orthorhombic Pb₂GeSiO₈ (space group Cmm2, orthorhombic) by SevenNet-l3i5 (machine-learned potential) -> compression modulus 132 GPa
GaSb (space group Immm) by DFT (PBEsol) (remark: doubtful: differences from other cells or methods may come from unequal k-meshes, smearings or other settings) -> compression modulus 63 GPa; vs observed: GaSb (F-43m): bulk modulus 57 GPa
rhombohedral Li₃AgBr₄ (space group R3̄m, rhombohedral) by SevenNet-l3i5+D3(BJ) (machine-learned potential) -> compression modulus 34 GPa
Na2ClF (space group P4/mmm) by DFT (PBE) -> compression modulus 29 GPa
SrSc2TiO6 (space group Imm2) by rigid-ion Morse (force field) -> compression modulus 137 GPa
tetragonal HfZrCN (space group P4/mmm, tetragonal) by DFT (PBE) -> compression modulus 253 GPa
trigonal WMoCSi (space group P3m1, trigonal) by PET-MAD-S 1.6 (machine-learned potential) -> compression modulus 261 GPa
trigonal BeZnSeTe (space group P3m1, trigonal) by PET-MAD-S 1.6 (machine-learned potential) -> compression modulus 56 GPa
tetragonal SrAl₂ZrO₆ (space group P4/mmm, tetragonal) by DFT (PBEsol) -> compression modulus 205 GPa
CSi2O6 (space group C2) by DFT (PBEsol) -> compression modulus 80 GPa
tetragonal HfTiSi₂O₈ (space group I4̄m2, tetragonal) by DFT (PBE) -> compression modulus 210 GPa
CdZnSe2 (space group R3m) by r2SCAN+D3(BJ)-ATM -> compression modulus 59 GPa
monoclinic Tl₂Al₅ (space group C2/m, monoclinic) by PET-OMAD-S (machine-learned potential) -> compression modulus 47 GPa
cubic BaPbNb₂O₆ (space group Fm3̄m, cubic) by DFT (PBEsol) -> compression modulus 192 GPa
orthorhombic GaAl₂BAs₄ (space group Pmm2, orthorhombic) by MACE-MPA-0 (machine-learned potential) -> compression modulus 76 GPa
rhombohedral PtAu (space group R3̄m, rhombohedral) by EAM (force field) -> compression modulus 213 GPa
RuCoAl2 (space group P4/mmm) by MACE-MPA-0 (machine-learned potential) -> compression modulus 185 GPa
tetragonal Fe₅Co₂Pt₂Ni (space group P4/mmm, tetragonal) by SevenNet-l3i5 (machine-learned potential) (remark: doubtful: it relaxed to a cell whose proportions differ from the given one's by over 8%) -> compression modulus 104 GPa
diamond cubic Si (space group Fd3̄m, cubic) by DFT-LDA -> compression modulus 97 GPa; vs observed: bulk modulus 97.83 GPa (diamond, single crystal, from stiffness constants)
tetragonal TiSiO₄ (space group I4₁md, tetragonal) by SevenNet-0+D3(BJ) (machine-learned potential) -> compression modulus 271 GPa
hexagonal PdAu₃ (space group P6̄m2, hexagonal) by r2SCAN+rVV10 -> compression modulus 170 GPa
orthorhombic TiNbAl₂ (space group Pmmm, orthorhombic) by PET-OMat-S (machine-learned potential) -> compression modulus 126 GPa
cubic Li₂NaPb (space group Fm3̄m, cubic) by DFT-LDA -> compression modulus 28 GPa
NaNbS2 (space group P63/mmc), on the lattice of NaNbSe2 by PET-OMat-S (machine-learned potential) -> compression modulus 41 GPa
cubic Sr₂CuAsO₆ (space group Fm3̄m, cubic) by SevenNet-0 (machine-learned potential) -> compression modulus 119 GPa
Al4TeSe2S (space group P3m1) by PET-MAD-S 1.6+D3(BJ) (machine-learned potential) -> compression modulus 27 GPa
trigonal Cd₂Zn₂S₃Se (space group P3m1, trigonal) by r2SCAN meta-GGA -> compression modulus 64 GPa
tetragonal Li₅InP (space group P4/mmm, tetragonal) by DFT (PBE) -> compression modulus 28 GPa
AuZn (space group Pm-3m), on the lattice of CuZn by PET-OMat-S (machine-learned potential) -> compression modulus 337 GPa
monoclinic RuCoNi₂Si₈ (space group P2/m, monoclinic) by PET-OMat-S (machine-learned potential) -> compression modulus 160 GPa
tetragonal Mg₃S₂Se (space group I4̄m2, tetragonal) by DFT (PBEsol) -> compression modulus 55 GPa
monoclinic Pd₂Ni₂SiGe₃ (space group Pm, monoclinic) by SevenNet-l3i5 (machine-learned potential) -> compression modulus 132 GPa